Computed values

Calculations on Be₄SiAs₂Se₃ in I4̄m2 (temperature: 300) with DFT-r2SCAN yield a phonon thermal conductivity along the c axis at room temperature from r2SCAN Boltzmann transport calculations of 49.81 W m⁻¹ K⁻¹ and a lattice thermal conductivity enhancement on isotopic purification at room temperature (r2SCAN) of 54.9 %.
With DFT-r2SCAN, we obtain for the sodium magnesium aluminum arsenide NaMgAlAs₂ in P2/m (temperature: 300) a phonon thermal conductivity along the c axis at room temperature from r2SCAN Boltzmann transport calculations of 1.25 W m⁻¹ K⁻¹.
Calculations on GaAl3O6 in R3 (temperature: 300, grain: 20) with DFT-r2SCAN yield a phonon thermal conductivity along the c axis at room temperature from r2SCAN Boltzmann transport calculations of 19.56 W m⁻¹ K⁻¹.
Calculations on BiCdTeI₃ in P3m1 (temperature: 300) with r2SCAN+rVV10 yield a phonon thermal conductivity along the c axis at room temperature from r2SCAN Boltzmann transport calculations of 0.35 W m⁻¹ K⁻¹.
Calculations on c-boron arsenide (temperature: 300) with r2SCAN+rVV10 yield a phonon thermal conductivity along the c axis at room temperature from r2SCAN Boltzmann transport calculations of 1427.65 W m⁻¹ K⁻¹. As measured, it has a thermal conductivity of 1500 W/(m K) (295 K, nanosecond TDTR).
With r2SCAN+rVV10, we obtain for the magnesium beryllium sulfide MgBe₂S₃ in Cmc2₁ (temperature: 300) a phonon thermal conductivity along the c axis at room temperature from r2SCAN Boltzmann transport calculations of 25.56 W m⁻¹ K⁻¹.
With DFT-r2SCAN, we obtain for the cadmium zinc oxide CdZnO₂ in Pmc2₁ (temperature: 300) a phonon thermal conductivity along the c axis at room temperature from r2SCAN Boltzmann transport calculations of 11.63 W m⁻¹ K⁻¹ and a lattice thermal conductivity enhancement on isotopic purification at room temperature (r2SCAN) of 4.7 %.
With DFT-r2SCAN, we obtain for TlCl3 in Fddd (temperature: 300) a phonon thermal conductivity along the c axis at room temperature from r2SCAN Boltzmann transport calculations of 0.88 W m⁻¹ K⁻¹.
Calculations on PtVB₅P₆O₂₆ in P2 (temperature: 300) with DFT-r2SCAN yield a phonon thermal conductivity along the c axis at room temperature from r2SCAN Boltzmann transport calculations of 16.96 W m⁻¹ K⁻¹.
With DFT-r2SCAN, we obtain for the magnesium zinc beryllium sulfide MgZnBe₂S₄ in I4̄ (temperature: 300, grain: 20) a phonon thermal conductivity along the c axis at room temperature from r2SCAN Boltzmann transport calculations of 15.37 W m⁻¹ K⁻¹.
With DFT-r2SCAN, we obtain for the lanthanum lutetium telluride LaLu₃Te₆ in C2/m (temperature: 300) a phonon thermal conductivity along the c axis at room temperature from r2SCAN Boltzmann transport calculations of 1.98 W m⁻¹ K⁻¹.
Calculations on zinc tin nitride in Pmc2₁ (temperature: 300, grain: 20) with DFT-r2SCAN yield a phonon thermal conductivity along the c axis at room temperature from r2SCAN Boltzmann transport calculations of 51.83 W m⁻¹ K⁻¹.
Calculations on the cobalt aluminum oxide Co₄Al₂O₉ in P3̄c1 (temperature: 300) with DFT-r2SCAN yield a phonon thermal conductivity along the c axis at room temperature from r2SCAN Boltzmann transport calculations of 40.16 W m⁻¹ K⁻¹.
With DFT-r2SCAN, we obtain for ScAlTeO₆ in P312 (temperature: 300) a phonon thermal conductivity along the c axis at room temperature from r2SCAN Boltzmann transport calculations of 11.58 W m⁻¹ K⁻¹ and a lattice thermal conductivity enhancement on isotopic purification at room temperature (r2SCAN) of 1.6 %.
Calculations on zirconium orthosilicate in Cmcm (temperature: 300) with DFT-r2SCAN yield a phonon thermal conductivity along the c axis at room temperature from r2SCAN Boltzmann transport calculations of 8.16 W m⁻¹ K⁻¹. Experimentally, ZrSiO4 (zircon, I41/amd) has a thermal conductivity of 4.05 W/(m K) (single crystal, along c, 311 K, natural mineral, high vacuum apparatus).
With r2SCAN+rVV10, we obtain for the lithium gold gallium telluride LiAuGa₂Te₄ in I4̄2m (temperature: 300) a phonon thermal conductivity along the c axis at room temperature from r2SCAN Boltzmann transport calculations of 0.46 W m⁻¹ K⁻¹.
Calculations on BeAl2SiN4 in I-42m (temperature: 300, grain: 20) with DFT-r2SCAN yield a phonon thermal conductivity along the c axis at room temperature from r2SCAN Boltzmann transport calculations of 118.95 W m⁻¹ K⁻¹.
Calculations on NbTe₃Br in C2/c (temperature: 300) with r2SCAN+rVV10 yield a phonon thermal conductivity along the c axis at room temperature from r2SCAN Boltzmann transport calculations of 5.19 W m⁻¹ K⁻¹.
With DFT-r2SCAN, we obtain for tetragonal SiS2 in I-42d (temperature: 300) a phonon thermal conductivity along the c axis at room temperature from r2SCAN Boltzmann transport calculations of 16.58 W m⁻¹ K⁻¹.
With DFT-r2SCAN, we obtain for Mg3ZnO4 in Pm-3m (temperature: 300, grain: 20) a phonon thermal conductivity along the c axis at room temperature from r2SCAN Boltzmann transport calculations of 23.00 W m⁻¹ K⁻¹.
With DFT-r2SCAN, we obtain for GaGeCN in P3m1 (temperature: 300) a phonon thermal conductivity along the c axis at room temperature from r2SCAN Boltzmann transport calculations of 166.43 W m⁻¹ K⁻¹.
With DFT-r2SCAN, we obtain for the calcium platinum oxide Ca₂Pt₃O₈ in R3̄m (temperature: 300) a phonon thermal conductivity along the c axis at room temperature from r2SCAN Boltzmann transport calculations of 16.06 W m⁻¹ K⁻¹.
Calculations on Ag2MgGeTe4 in I-4 (temperature: 300) with r2SCAN+rVV10 yield a phonon thermal conductivity along the c axis at room temperature from r2SCAN Boltzmann transport calculations of 0.85 W m⁻¹ K⁻¹.
Calculations on the hafnium niobium oxide HfNb₃O₆ in R3̄ (temperature: 300, grain: 50) with DFT-r2SCAN yield a phonon thermal conductivity along the c axis at room temperature from r2SCAN Boltzmann transport calculations of 14.72 W m⁻¹ K⁻¹ and a proportion of κ_lat remaining with grain-boundary scattering in 50 nm grains at room temperature (r²SCAN meta-GGA) of 31 %.